DFT results

At the rSCAN level, the neutral La_i defect in lanthanum hexaboride (Pm-3m, no. 221) (boron-rich, 28 atoms/cell) (remark: doubtful: it includes the strain energy of another functional's geometry) shows a defect formation energy of 15.58 eV. According to PBE0@PBE, defect chalcopyrite ZnGa2Te4 (I-4) has a theoretical widest gap near the Fermi level of 2.342 eV and a theoretical gap between filled and empty levels of 2.342 eV. Measurements on ZnGa2Te4 (I-4) find a band gap of 1.35 eV (defect chalcopyrite, 298 K, structure assignment uncertain). At the MACE-MPA-0 (machine-learned potential) level, the neutral V_O defect (site 5 of 6) in ordered Al1.5Ga0.5O3 (Cm, no. 8) (40 atoms per supercell, pure elements as reference) shows a defect formation energy of 7.12 eV. According to GGA-PBEsol, the Tl_Sn defect in lead tin telluride (PbSnTe2) (R-3m, no. 166) (14.3% Tl-doped) has a lattice constant a of 4.503 Å, a lattice constant c of 22.08 Å, a mean distance from the doped site to its 6 nearest neighbours of 3.245 Å and a change in volume per atom of 0.087 %. According to GGA-PBE, the Cd_Tl defect in Li5TlIn intermetallic (R3m, no. 160) (on 1 of 4 sublattice sites) has a density of states within about 0.4 eV of the Fermi level of 0.356 states/eV per atom. According to PET-OMAD-S (machine-learned potential), the S_N defect in HfZrCN (P3m1, no. 156) (on 1 of 9 sublattice sites) has a substitution energy of 1.35 eV. According to LDA, Ge2SiC (R3m) has a density of states within about 0.4 eV of the Fermi level of 0.147 states/eV per atom. At the r2SCAN+rVV10 level, NbV2SnO8 (Immm) shows a density of states within about 0.4 eV of the Fermi level of 0.312 states/eV per atom, a spin polarisation near the Fermi level of 98.66 % and a largest spin moment on one atom of 1.438 μB. According to PET-MAD-S 1.6 (machine-learned potential), the (11-20) Mg2AsCl surface (R3m, no. 160) (thickness t = 4.4 Å) has a surface energy of 0.34 J/m2. At the GGA-PBEsol level, clinopyroxene CaCoSi2O6 shows a lattice constant a of 9.865 Å, a lattice constant b of 8.833 Å, a lattice constant c of 5.181 Å, a density of 3.833 g/cm³, a mean distance to the nearest neighbour of 1.734 Å and a β of the conventional cell of 105.4 °. Experimentally, CaCoSi2O6 (C2/c) has a = 9.806, b = 8.95, c = 5.243 Å (single crystal, single-crystal X-ray diffraction, on the paper's own axes). At the GGA-PBEsol level, copper manganese antimonide (CuMnSb) (I-4m2, no. 119) shows a density of states within about 0.4 eV of the Fermi level of 0.403 states/eV per atom and a largest spin moment on one atom of 3.833 μB. Experimentally, CuMnSb (F-43m) has an ordered moment of 3.8 μB (single crystal, for Mn, single-crystal neutron diffraction at low temperature). According to GGA-PBEsol, a neutral In vacancy (site 2 of 2) in InSb-IV (Cmcm) (24-atom cell) has a mean outward shift of the defect site's first shell of neighbours of -0.033 Å and a largest shift of a host atom of 3.043 Å. At the WC level, the (010) Ga3PAsSb surface (Imm2, no. 44) (thickness t = 8.1 Å) shows an ionization energy of 4.60 eV. According to GGA-PBEsol, the (100) surface of MnFeNi2 intermetallic (I-4m2, no. 119) (thickness t = 5.2 Å) (remark: not the ground state) has a density of states within about 0.2 eV of the Fermi level of 1.192 states/eV per atom, a spin polarisation near the Fermi level of -24.44 % and a largest spin moment on one atom of 3.423 μB. At the GGA-PBEsol level, hafnium nickel platinum germanide (Hf2NiPtGe2) (P-4m2, no. 115) shows a mean electron mass of 0.58 m_e. At the RPBE level, ordered Al0.75In0.25Sb (Pm-3m, no. 221) (remark: doubtful: it includes the strain energy of another functional's geometry) shows an energy of formation of 0.10 eV/atom. At the rev-vdW-DF2 level, Mg3ICl5 (P31m) shows an energy of formation of -1.93 eV/atom. At the GGA-PBEsol level, the (110) CsCl-type iron monoaluminide surface (thickness t = 10.1 Å) shows a mean distance to the nearest neighbour of 2.446 Å, a distance between the film's outermost nuclei of 8.579 Å and a shortest distance between two atoms of 2.384 Å. At the PBE+D3 level, a two-dimensional (2D) nanosheet of monoclinic gallium monotelluride (C2/m, no. 12) (1-layer) shows an electron affinity of 3.50 eV. At the rev-vdW-DF2 level, a two-dimensional (2D) nanosheet of chromium silicon tritelluride (R-3, no. 148) (number of layers: 2) shows an ionization energy of 5.18 eV. According to PW91, the Mn_Ir defect in hexagonal close-packed iridium (6.25% Mn-doped) has a density of states within about 0.4 eV of the Fermi level of 1.195 states/eV per atom, a spin polarisation near the Fermi level of 5.72 %, a net spin moment of the cell of 2.309 μB and a largest spin moment on one atom of 2.878 μB. According to GGA-PBEsol, NiCuAl2 intermetallic (P4/mmm, no. 123) has a lattice constant a of 2.896 Å, a lattice constant c of 5.853 Å, a density of 5.961 g/cm³, a mean distance to the nearest neighbour of 2.499 Å and a shortest distance between two atoms of 2.481 Å. According to GGA-PBEsol, the (110) surface of Pb4TeSSe2 (P4mm) (12.3 Å film) has a theoretical band gap of 0.71 eV. At the GGA-PBE level, a (110) thin film of NiFe intermetallic (roughly 10 angstroms thick) (remark: doubtful) shows a spin polarisation near the Fermi level of -58.82 %.